{"formula": "tetragonal lithium barium orthosilicate", "sg": "I-42m", "xc": "MACE-MPA-0 (machine-learned potential)", "remark": "without LO-TO splitting", "ω_max(Γ) [1/cm]": 828}
{"formula": "monoclinic C20H14S2", "sg": "P2_1/c", "case": "at 4 GPa", "xc": "SCC-DFTB+LJ (tight binding)", "remark": "doubtful", "average electron effective mass [m_e]": 4.35}
{"formula": "tetragonal Y6Cu4AgAu", "sg": "I4/mmm", "xc": "MACE-MPA-0 (machine-learned potential)", "second-order elastic constant C44 [GPa]": 37.13, "Poisson's ratio (Hill)": 0.292, "polycrystalline longitudinal elastic wave velocity v_l [km s⁻¹]": 4.134, "transverse sound velocity v_t of the polycrystalline aggregate [km s⁻¹]": 2.241, "Debye temperature Θ_D from the average sound velocity [K]": 264.9}
{"formula": "trigonal Sr3MgFe2O9", "sg": "P-3m1", "case": "(0001)-plane biaxial strain: -4.5%", "xc": "vdW-DF-C09", "computed E_gap [eV]": 0.44}
{"formula": "SrCaNI", "sg": "P63mc", "xc": "LDA", "computed lowest direct bandgap [eV]": 2.110}
{"formula": "monoclinic NiPtAg4Cu10", "sg": "Pm", "case": "-3% axial strain in the [001] direction", "xc": "r2SCAN+SOC", "computed E_gap [eV]": 0.00}
{"formula": "tetragonal Ba8LaYS10", "sg": "P4", "xc": "r2SCAN", "volumetric mass density [g/cm³]": 4.458, "average nearest-neighbor distance [Å]": 2.981, "cell parameter a [Å]": 9.873, "lattice parameter c [Å]": 6.294, "mean distance between the S site and its first-shell neighbors [Å]": 3.089}
{"formula": "beta-digallium triselenide", "case": "+1% axial strain along [010] at fixed cross-section", "xc": "M05-2X", "computed E_gap [eV]": 4.69, "experimental value": "unstrained Ga2Se3 (β, Cc): band gap 1.98 eV (300 K, electrical)"}
{"formula": "tetragonal Ti3MnFe2", "sg": "P4/mmm", "xc": "r2SCAN", "remark": "doubtful", "magnetic moment [μ_B/atom]": 0.11}
{"formula": "tetragonal GdAu2Si2", "sg": "P4/nmm", "xc": "PBEsol+U", "magnetic moment [μ_B/atom]": 1.43}
{"formula": "monoclinic Zn4Sn3SiP8", "sg": "C2", "case": "(001) biaxial strain, ε_∥ = +2.4%, ε_⊥ = 0", "xc": "HSE06", "average nearest-neighbor distance [Å]": 2.398, "d_min(Sn–first shell) [Å]": 2.511, "distance from Sn to its farthest first-shell neighbor [Å]": 2.573}
{"formula": "BiOF", "sg": "R-3m", "case": "on the lattice of HoOF", "xc": "PBEsol", "second-order elastic constant C33 [GPa]": 301.4, "second-order elastic constant C44 [GPa]": 37.86, "Poisson's ratio (Hill)": 0.421, "polycrystalline longitudinal elastic wave velocity v_l [km s⁻¹]": 5.255, "transverse sound velocity v_t of the polycrystalline aggregate [km s⁻¹]": 1.943, "Debye temperature Θ_D from the average sound velocity [K]": 280.0}
{"formula": "TiNb2Pb", "sg": "P42/mmc", "xc": "HISS", "lowest zone-center optical phonon frequency (negative if imaginary) [1/cm]": 64.84}
{"formula": "ThCr2Si2-type BaPd2As2", "case": "at 3 GPa", "xc": "HSE06", "computed E_gap [eV]": 0.00, "experimental value": "BaPd2As2 (I4/mmm) at ambient pressure: band gap 0 eV (a metal, no gap)"}
{"formula": "trigonal TaTi2S2Se4", "sg": "P3m1", "xc": "MACE-MPA-0 (machine-learned potential)", "remark": "doubtful: it includes the strain energy of another functional's geometry", "formation energy from the elements [eV atom⁻¹]": -1.01}
{"formula": "orthorhombic SnF3Br", "sg": "Pmmn", "xc": "PET-MAD-S 1.6+D3(BJ) (machine-learned potential)", "atomic volume [A^3/atom]": 19.6}